* franklinite (ZnFe2O4): r2SCAN+U volume 10.8 Å³/atom; vs expt.: volume = 10.74 Å³/atom (diffraction)
* triclinic Mg15PtTi16O48 (P1): r2SCAN volume 10.3 Å³/atom
* orthorhombic BaCaLuSn2Se (Pmmn): r2SCAN+rVV10 volume 30.0 Å³/atom
* orthorhombic ordered WSe0.5S1.5 (Cmce): r2SCAN+rVV10 volume 18.8 Å³/atom
* tetragonal TiReSi4 (P4/mmm): r2SCAN volume 13.3 Å³/atom
* triclinic Mg7Be8InS16 (P1): r2SCANh volume 18.4 Å³/atom
* monoclinic Pt14CuGe (P2): r2SCAN volume 15.1 Å³/atom
* cubic Sr2CuVO6 (Fm-3m): r2SCAN volume 11.3 Å³/atom
* rhombohedral BiGaO3 (R-3): HSE06+D3 volume 14.2 Å³/atom
* KTi20O8N16 (P-3m1): r2SCAN volume 11.2 Å³/atom
* CsWS3 (C2/m): r2SCAN+rVV10 volume 28.8 Å³/atom
* tetragonal AcTiO3 (I4/mcm), spin-unpolarized: r2SCAN volume 12.8 Å³/atom